compound & symmetry & case & measured & functional & remark & top optical phonon [cm-1] \\
\hline
TiO2 & Pnma & - & TiO2 (P42/mnm): highest zone-centre phonon 828 cm⁻¹ (300 K, polarised Raman) & DFT (r2SCAN) & without LO-TO splitting & 723 \\
HfZrZnIn & I4/mmm & - & - & PET-MAD-S 1.6 (machine-learned potential) & without LO-TO splitting & 204 \\
ordered Mg0.5Hg0.5Te & P-4m2 & +0.5% biaxial strain in the (001) plane & - & DFT-PBEsol & without LO-TO splitting & 247 \\
Fe2Pd2Al & R-3m & - & - & EAM (force field) & without LO-TO splitting & 309 \\
FePtF6 & R-3 & - & - & PET-OMat-S (machine-learned potential) & without LO-TO splitting & 627 \\
B19 TiPt & Pmma & +2% biaxial strain in the (001) plane & - & hybrid DFT (HSE06) & without LO-TO splitting & 243 \\
LaHfRh2 & P4/mmm & - & - & SG4 & without LO-TO splitting & 170 \\
LiCd2GaS4 & I-42m & +3% biaxial strain in the (001) plane, other dimensions held & - & DFT (r2SCAN) & without LO-TO splitting & 320 \\